PBE+U predicts that Fe2HgP2O8 (Fddd) has a heat of formation of -2.07 eV/atom.

MACE-MPA-0 (machine-learned potential) gives Sc4In3GaN8 (Pm) a lowest optical-branch frequency at the BZ center (negative for an imaginary mode) of 58.84 1/cm.

DFT-PBE gives Ba2Bi2O5 (P21/c) (-2.4% biaxial strain in the (001) plane) a conduction-band effective mass of 0.72 m₀.

DFT-PBEsol gives NbP (P-6m2) (+1.5% biaxial strain in the (0001) plane, other dimensions held) a density of electronic states g(E) within roughly 0.2 eV on either side of the Fermi level of 0.275 states/eV per atom, a Fermi-surface average of vF of 3.172 10⁵ m/s, a strain energy Es of 8.163 meV per atom and a direction-averaged in-plane stress σip (positive for tension) of 5.637 GPa.

WC predicts that rhombohedral dichromium triselenide (biaxial ε∥ = +2.4%, (0001) plane) has a maximum atom-resolved spin moment of 3.296 Bohr magnetons. When unstrained Cr2Se3 (R-3) is measured, the ordered moment is 2.6 μB (for Cr, 6.5 K, quoted from the magnetic structure study of Adachi et al.).

PET-OMat-S (machine-learned potential) gives ZrTiO4 (I-4m2) (+2% biaxial strain in the (001) plane, other dimensions held) a strain energy Es of 13.26 meV per atom and a direction-averaged in-plane stress σip (positive for tension) of 7.684 GPa.

optB88-vdW gives Sr2Ta2Ir4Ga (C2/m) a heat of formation of -0.50 eV/atom.

DFT-PBEsol gives Ba3HfTi2O9 (Amm2) a conduction-band effective mass of 0.81 m₀.

DFT-PBE predicts that PtNi4Si10 (R-3m) (remark: doubtful: it includes the strain energy of another functional's geometry) has a heat of formation of -0.33 eV/atom.

DFT-PBEsol predicts that Mg2PtCd (P6_3/mmc) has a heat of formation of -0.44 eV/atom.

DFT-PBE gives Sn3GeO8 (Immm) a V/N of 11.9 Å³ per atom.

DFT-r2SCAN gives Na3Y3Se5S (Cm) a calculated smallest valence-to-conduction band gap at the same k-point of 2.773 eV.

DFT-r2SCAN predicts that fcc Ir (Fm-3m) has an elastic stiffness coefficient c44 of 277.5 GPa, a Poisson's ratio νH in the Hill approximation of 0.238, a polycrystalline P-wave velocity of 5.574 km/s, a transverse sound velocity vt of the polycrystalline aggregate of 3.267 km/s and a Debye temperature ΘD from the average sound velocity of 445.3 K. Measurements on it find a C44 of 256 GPa (single crystal, 300 K), a Poisson's ratio of 0.26, a longitudinal speed of sound of 5.38 km/s (298 K), a transverse speed of sound of 3.14 km/s (cubic, 0 K) and a Debye temperature of 425 K (A1).

DFT (LDA) predicts that NbReSSe3 (P3m1) has a magnetization M of 0.00 μB/atom.

DFT-PBE gives fcc nickel a V/N of 10.9 Å³ per atom. Measurements on it find a volume of 10.94 Å³/atom (293 K, diffraction).

r²SCAN+rVV10 gives Pb2HfTiO6 (P4mm) a V/N of 13.4 Å³ per atom.

DFT-PBEsol gives Bi2RuVO6 (P4/mmm) (at p = 12 GPa) a calculated VBM–CBM gap of 0.00 eV.

DFT-PBEsol gives ZrHfO4 (P-4m2) a calculated VBM–CBM gap of 4.25 eV.

DFT-PBEsol predicts that Y2ScAlO6 (R-3) has a Debye temperature ΘD from the average sound velocity of 585.6 K.

rev-vdW-DF2 gives Sc2Ge2Te5 (P-3m1) (biaxial ε∥ = -2.25%, (0001) plane) a V/N of 27.7 Å³ per atom.

rigid-ion Morse (force field) predicts that SrGe2O5 (P-1) (remark: doubtful) has a V/N of 12.4 Å³ per atom.

LAK gives Sr2AlSbO6 (Fm-3m) (+0.75% uniaxial strain along [110]) (remark: doubtful) a hole effective mass mh* harmonically averaged over directions of 0.994 m₀.

PET-OMAD-S+D3(BJ) (machine-learned potential) gives Mg3ZnS4 (Pm-3m) (biaxial ε∥ = -1.5%, (001) plane) a V/N of 16.0 Å³ per atom.

r²SCAN+rVV10 predicts that Al2InGaSe6 (R3) has a conduction-band effective mass of 0.07 m₀.